Simulation summary

With DFT-PBE, we obtain for CsRbCu2Hf2N4 in I-42m ((001) in-plane biaxial strain of +0.5%) a volume of 19.6 Å³/atom.
Calculations on a 2D sheet of YZrCl2 (biaxially strained in plane by +2.4%) with DFT (LDA) (remark: doubtful) yield an E_vac − EF of 5.05 eV.
Calculations on Fe4Co3Pd in Im-3m (-1.5% uniaxial strain along [111]) with EAM (force field) yield an elastic strain energy of 2.612 meV per atom and a longitudinal stress in uniaxial tension (+) or compression (−) of -4.855 GPa.
Calculations on WSeTe in P-3m1 (P-3m1-ordered, unlike-pair fraction 14%) with MACE-MPA-0 (machine-learned potential) (remark: doubtful: it includes the strain energy of another functional's geometry) yield an E_form of -0.31 eV/atom.
With DFT-PBEsol, we obtain for Y2PtPdBi2 in R3m (+3.38% shear strain between [11-20] and [1-100]) a mean NN distance of 2.846 angstrom, a shortest center-to-vertex distance in the Y coordination polyhedron of 2.841 angstrom and a maximum first-shell bond length around yttrium of 2.905 angstrom.
With DFT-PBEsol, we obtain for Ti2NbN3 in C2/m (-2% biaxial strain in the (001) plane) a density of states within about 0.4 eV of the Fermi energy of 0.425 states/eV per atom, an elastic strain energy of 12.98 meV per atom and a ⟨σ∥⟩ (tension positive) of -10.85 GPa.
Calculations on YbSi in Cmcm (+0.8% uniaxial deformation along [100]) with MACE-MPA-0 (machine-learned potential) yield an elastic strain energy of 0.395 meV per atom and a longitudinal stress in uniaxial tension (+) or compression (−) of 0.692 GPa.
Calculations on Ni3GeSi in Cmcm (+4.5% shear, axes [001] and [100]) with DFT-PBE yield a density of states within about 0.2 eV of the Fermi energy of 0.408 states/eV per atom.
Calculations on Li8SnO6 in R-3 with DFT-PBEsol yield an electron effective mass m* of 0.61 mₑ.
Calculations on Mo2S3Se in P3m1 with HSE06@PBE yield a calculated direct band gap of 1.815 eV.
With DFT-PBEsol, we obtain for ZrTiS4 in P-4m2 a density ρ of 3.936 g/cm3, a mean NN distance of 2.472 angstrom, a length of lattice vector a of 4.270 angstrom, a lattice constant c of 6.184 angstrom and a mean distance between the sulfur site and the 2 closest atoms of 2.472 angstrom.
Calculations on HfTiO4 in Pmmm (-3.6% uniaxial deformation along [100]) with GLLB-SC yield a calculated energy band gap of 3.92 eV. As measured, HfTiO4 (orthorhombic, Pbcn) has an optical gap of 3.42 eV (film, annealed, indirect allowed transition, XPS Hf:Ti 0.38:0.62, optical absorption).
Calculations on half-Heusler ScPtSb with MACE-MPA-0 (machine-learned potential) yield a volume of 21.6 Å³/atom.
Calculations on GeSi2N4 in Pm (+2% uniaxial strain along [010]) with PET-OMAD-S (machine-learned potential) yield an elastic strain energy of 5.451 meV per atom and a longitudinal stress in uniaxial tension (+) or compression (−) of 7.869 GPa.
With GW (G₀W₀@PBE), we obtain for B2S2Te in I41md a calculated direct band gap of 2.818 eV.
Calculations on TaSbBr in P3m1 (at the lattice parameters of TaSbI) with PBE+D3(BJ) yield a mean NN distance of 2.738 angstrom and a mean distance between the bromine site and the 3 closest atoms of 2.704 angstrom.
With DFT (r2SCAN), we obtain for Ca2NiReO6 in I4/m a total magnetic moment per atom of 0.30 μ_B/atom.
Calculations on Hf2ZrTiS8 in P-42m (at 5 GPa) with DFT (LDA) yield a length of lattice vector a of 6.002 angstrom, a lattice constant c of 6.051 angstrom, a density ρ of 5.732 g/cm3 and a mean NN distance of 2.408 angstrom.
With MACE-MPA-0 (machine-learned potential), we obtain for Cd6SSe4Te in P3m1 a min. optical phonon freq. at Γ (imag. as negative) of 20.61 1/cm.
With DFT-PBEsol, we obtain for Zr2HfN3 in P-3m1 (at the lattice parameters of Zr2TiN3) a mean NN distance of 2.211 angstrom and a mean distance between the hafnium site and the 6 closest atoms of 2.200 angstrom.
Calculations on InAlP2 in R3m (at the lattice parameters of GaAlP2) with DFT (LDA) yield a calculated energy band gap of 0.96 eV. In experiments on Al0.5In0.5P (alloy, F-43m), the smallest direct gap is 2.69 eV (film, 5 K).
With SevenNet-0 (machine-learned potential), we obtain for SnGe3S4 in Cmmm an E_form of -0.20 eV/atom.
With DFT-PBEsol, we obtain for Sc3BiO6 in R3 a volume of 12.5 Å³/atom.
Calculations on famatinite-type Cu3AsSe4 ((001) in-plane biaxial strain of +1%) with PET-OMat-S (machine-learned potential) yield an elastic strain energy of 0.950 meV per atom and a ⟨σ∥⟩ (tension positive) of 0.693 GPa.
Calculations on β′-AgZn in Pm-3m (+0.75% uniaxial strain along [110]) with DFT-PBEsol yield a density of states within about 0.2 eV of the Fermi energy of 0.242 states/eV per atom and an average band velocity magnitude at EF of 14.19 10⁵ m/s.
Calculations on Cd3ZnS4 in P3m1 (+1.2% biaxial strain in the (0001) plane) with mBJ yield a calculated direct band gap of 2.934 eV.
Calculations on Ag4In in Ccce with DFT-PBEsol yield an E_form of 0.11 eV/atom.
Calculations on TiHf2NbSi4 in Pmmm with WC yield a calculated energy band gap of 0.00 eV.
With PET-OMAD-S (machine-learned potential), we obtain for NaAgCl2 in P3m1 an elastic stiffness constant C44 of 14.99 GPa, a Poisson's ratio νH in the Hill approximation of 0.342, an isotropic aggregate VP of 3.560 km/s, a vt (polycrystal) of 1.746 km/s and a Debye characteristic temperature from elastic data of 211.3 K.
With DFT-PBEsol, we obtain for rocksalt InN (remark: doubtful) a density of states within about 0.2 eV of the Fermi energy of 0.020 states/eV per atom.
With r²SCAN+D4, we obtain for InCuH2O2 in C2 (at 8 GPa) a density of states within about 0.2 eV of the Fermi energy of 0.094 states/eV per atom.
With DFT (r2SCAN), we obtain for PbSrTi2O6 in Fm-3m (+2% uniaxial strain along [001]) a calculated energy band gap of 2.23 eV. When Pb0.5Sr0.5TiO3 (alloy) is measured, the optical gap is 3.55 eV (film).